DFT results

NiCu2SiO5 (C2/m, monoclinic) (double counting: following, kelvin: 600) was studied in r2SCAN+DMFT at 600 K, paramagnetic, where its E_g (DMFT, paramagnetic) equals 3.5 eV, its largest long-lived local moment along one axis in paramagnetic DMFT equals 1.89 Bohr magnetons and its largest instantaneous local magnetic moment along one axis from DMFT equals 1.92 Bohr magnetons.

Within evGW0, ZnBeSi2P4 (I-4, tetragonal) is found to have a computed energy band gap of 2.24 eV.

zinc pyrovanadate (P21/c, monoclinic) was studied in r2SCAN, where its V/N equals 11.7 Å³ per atom. Experiment gives Zn2V2O7 (C2/m) a volume of 12.71 Å³/atom (diffraction).

MgLi2GeTe4 (I-4, tetragonal) was studied in r2SCAN+rVV10, where its bulk modulus B equals 28 GPa.

ordered Ge0.125Si0.875 (P-43m, cubic) was studied in an optimally tuned hybrid with spin-orbit coupling, where its computed energy band gap equals 0.92 eV.

Within G0W0@r2SCAN, with spin-orbit coupling where it matters, averaged at 300 K, over all directions, wurtzite-derived MoZn3N4 (start: r²SCAN, carriers: holes) is found to have a G₀W₀ mean hole effective mass m_h* of 1.48 mₑ.

Within r2SCAN+rVV10, Mo3Ti5 (Pmm2, orthorhombic) is found to have a V/N of 16.2 Å³ per atom.

CaCdO2 (P4/mmm) was studied in r2SCANh, where its static dielectric constant κ equals 15.5.

Within r2SCAN, Hg3K2F8 (C2/m, monoclinic) is found to have a magnetization M of 0.00 μB/atom.

In2Sc4O9 (P-3c1, trigonal) was studied in r2SCAN, where its high-frequency dielectric constant ε_∞ equals 4.33, its lowest optical phonon frequency at Γ equals 88 cm^-1, its highest Γ-point phonon frequency including LO–TO splitting equals 692 cm^-1 and its mean polar phonon frequency equals 315 cm^-1.

Within r2SCAN, Ga2CaLi3 (Cmcm, orthorhombic) is found to have a density of 2.83 g/cm^3, an E_hull (compound itself excluded from the hull) of 21 meV/atom, a cohesive energy of the solid of 2.41 eV per atom and a DOS at the Fermi level of 0.42 per eV per atom.

VTa2Se6 (P-31m, trigonal) was studied in r2SCAN+rVV10, where its magnetization M equals 0.00 μB/atom.